SiC4N4H10 (P21): calculated and measured properties

Volume
- calculated, r²SCAN: 10.87 Å³/atom
- calculated, r2SCAN+rVV10: 9.87 Å³/atom
- lab: 10.52 Å³/atom (133 K, diffraction)